DFT results

In the lab, unstrained HfO2 (P21/c) shows a volume of 11.53 Å³/atom (diffraction).
Q: What does r²SCAN give for anatase hafnium oxide (space group I4$_1$/amd) (+1% biaxial strain in the (001) plane)?
A: The volume is 13.9 Å³ per atom.

Task: estimate the PBEsol result for Ga$_4$PN$_3$ (space group P$\bar{4}$3m).
Answer: volume 13.3 Å³ per atom

Task: estimate the PBE result for ordered Zr$_{0.5}$Ti$_{0.5}$VN$_2$ (space group P2/m) (+1.2% biaxial strain in the (001) plane) (remark: doubtful).
Answer: volume 10.0 Å³ per atom

When unstrained CuI (F-43m) is measured, the band gap is 2.95 eV (298 K).
Q: What does PBE0 give for CuI (copper(I) iodide) (space group P4/nmm) (-1% uniaxial strain along [110])?
A: The theoretical smallest direct gap is 3.459 eV.

Q: What does PBE+D3 give for CeLaSb$_2$Te$_2$ (space group P4mm) (remark: doubtful)?
A: The density of states within about 0.2 eV of the Fermi level is 1.044 states/eV per atom and the spin polarisation near the Fermi level is 73.27 %.

Q: What does PBE+D3(BJ) give for ordered Ga$_{0.5}$Al$_{0.5}$P (space group P3m1) (P3m1 order with 25% unlike pairs) (remark: doubtful: it includes the strain energy of another functional's geometry)?
A: The energy of formation is -0.53 eV per atom.

Task: estimate the PET-MAD-S 1.6+D3(BJ) (machine-learned potential) result for Sr$_2$TiSnO$_6$ (space group Fm$\bar{3}$m) (+1% biaxial strain in the (110) plane).
Answer: energy relative to the unstrained cell 2.729 meV/atom and mean in-plane stress, positive in tension 3.400 GPa

Q: What does PBEsol give for LaLuTi$_2$O$_6$ (space group I$\bar{4}$2m)?
A: The energy of formation is -3.21 eV per atom.

Q: What does PBEsol give for ScLi$_2$ (space group I4/mmm) (on the lattice of ScAg2)?
A: The density of states within about 0.2 eV of the Fermi level is 0.899 states/eV per atom and the mean Fermi velocity is 2.696 10⁵ m/s.

Task: estimate the r²SCAN result for ordered InP$_{0.4}$As$_{0.2}$Sb$_{0.4}$ (space group Cm).
Answer: volume 29.8 Å³ per atom

Experiment gives SiO2 (Cc) a = 18.49, b = 4.991 Å (single crystal, single-crystal X-ray diffraction, on the paper's own axes). Experiment gives SiO2 (low tridymite (monoclinic), Cc) at ambient pressure a density of 2.27 g/cm³ (293 K).
Task: estimate the PBEsol result for SiO$_2$ (silica) (space group Cc) (at 2 GPa).
Answer: lattice constant a 5.008 Å, lattice constant b 8.322 Å, lattice constant c 8.084 Å, density 2.374 g/cm³, mean distance to the nearest neighbour 1.613 Å and shortest distance from O to its first shell of neighbours 1.606 Å

Q: What does r²SCAN+D3(BJ) give for Ga$_3$Sb$_2$As (space group P3m1)?
A: The density of states within about 0.2 eV of the Fermi level is 0.020 states/eV per atom.

Q: What does SCAN give for ordered Sn$_{0.25}$Ge$_{0.625}$Si$_{0.125}$ (space group R3m) (-3% biaxial strain in the (0001) plane, other dimensions held)?
A: The density of states within about 0.2 eV of the Fermi level is 0.187 states/eV per atom.

Q: What does PBE+U give for CsNiW$_2$O$_8$ (space group P$\bar{3}$m1)?
A: The energy of formation is -1.87 eV per atom.

In experiments on KF (Fm-3m), the volume is 19.11 Å³/atom (diffraction).
Task: estimate the PBE+D3 result for KF (potassium fluoride) (space group Fm$\bar{3}$m).
Answer: volume 19.5 Å³ per atom

Task: estimate the MACE-MPA-0 (machine-learned potential) result for RuCoCuAl (space group F$\bar{4}$3m).
Answer: lowest optical phonon at the zone centre (negative if imaginary) 153.3 cm⁻¹